At the DD-r2SCANH with spin-orbit coupling level, orthorhombic Ag3PS4 (silver thiophosphate) (space group Pmn2_1, No. 31) shows an excess of the least direct gap over the band gap by DD-r2SCANH of 0.00 eV. At the G0W0 with the Bethe-Salpeter equation (from r2SCAN) level, cubic LiBC4N4 (lithium tetracyanoborate) (space group P-43m, No. 215) shows an energy of the lowest direct exciton by G0W0 and the Bethe-Salpeter equation of 7.06 eV and a calculated binding energy of the exciton that the optical gap counts of 3.94 eV. At the r2SCAN's bands fitted to HSE06's (with spin-orbit coupling) level, Li2SrGeTe4 (space group I-42m) shows a band gap of the bands used, in HSE06 with spin-orbit coupling of 0.76 eV. At the r2SCAN level, stannite Cu2ZnGeS4 (space group I-42m) shows an electron-phonon coupling λ with 0.1 holes per atom in r2SCAN of 0.31, a logarithmic mean energy of the phonons that couple with 0.1 holes per atom in r2SCAN of 17.1 meV, a superconducting temperature by anisotropic theory with 0.1 holes per atom in r2SCAN of 0.1 K and a superconducting temperature with 0.1 holes per atom in r2SCAN of 0.1 K. According to r2SCAN, orthorhombic Tc3Fe13 (space group Amm2, No. 38) has a formation energy of 0.1 eV/atom. At the strained cells' stresses (r2SCAN) level, Mg4ZnSe5 (space group P21) (temperature: 900, bands: hse06, carriers: electrons, doping: 19) shows a longitudinal modulus, as AMSET was given it of 77 GPa. At the r2SCAN level, Bi3AsSe3 (space group R3m) shows a density of 7.49 g/cm³, an energy above competing phases of 22 meV/atom and a cohesive energy of 2.77 eV/atom. At the r2SCAN+rVV10 level, the (0001) surface of pilsenite (Bi4Te3) (space group R-3m) shows a surface energy of 0.2 J/m2. According to r2SCAN, orthorhombic Ta4Ga2C (space group Pbam, No. 55) has a phonon-limited resistivity at 300 K of 45 μΩ cm. At the r2SCAN+rVV10 level, the orthorhombic Cu2MgIn2S5(101) surface (space group C222_1, No. 20) shows an ionization energy of 5.3 eV. According to an optimally tuned hybrid, Tb2Ti2O5S2 (space group I4/mmm) (remark: 4f levels left out) has a calculated band gap of 2.5 eV. According to r2SCAN, triclinic SrGeO3 (strontium germanate) (space group P-1, No. 2) (remark: without LO-TO splitting) has a highest zone-center phonon frequency of 815 cm-1. At the r2SCAN, from the Fermi surface level, WC-type vanadium nitride shows a mean plasma frequency of 1.63 eV. Experimentally, VN (Fm-3m) has a plasma energy of 8.04 eV (film, 295 K, Drude-Lorentz fit to published optical spectra). According to r2SCAN+rVV10, a (01-12) slab of rhombohedral SiTe (silicon monotelluride) (space group R3m, No. 160) has a surface energy of 0.4 J/m2. At the Boltzmann equation in r2SCAN level, rhombohedral CaAl2Sb2O7 (space group R32, No. 155) shows a share of the lattice thermal conductivity that is tunnelling between modes at 300 K by the Boltzmann equation in r2SCAN of 3.77 %, a ratio of the best direction's lattice thermal conductivity to the worst's at 300 K by the Boltzmann equation in r2SCAN of 1.36, a lattice thermal conductivity in its worst direction at 300 K by the Boltzmann equation in r2SCAN of 4.06 W/(m K), a mean width of the phonons, as a share of their frequency, at 300 K by the Boltzmann equation in r2SCAN of 1.75 % and a mean lattice thermal conductivity at 300 K by the Boltzmann equation in r2SCAN of 5.04 W/(m K). According to Boltzmann equation in r2SCAN+U, cubic Ni2TiO4 (nickel orthotitanate) (space group Fd-3m, No. 227) (temperature: 300) has a mean width of the phonons, as a share of their frequency, at 300 K by the Boltzmann equation in r2SCAN+U of 1.26 % and a share of the lattice thermal conductivity that is tunnelling between modes at 300 K by the Boltzmann equation in r2SCAN+U of 2.32 %.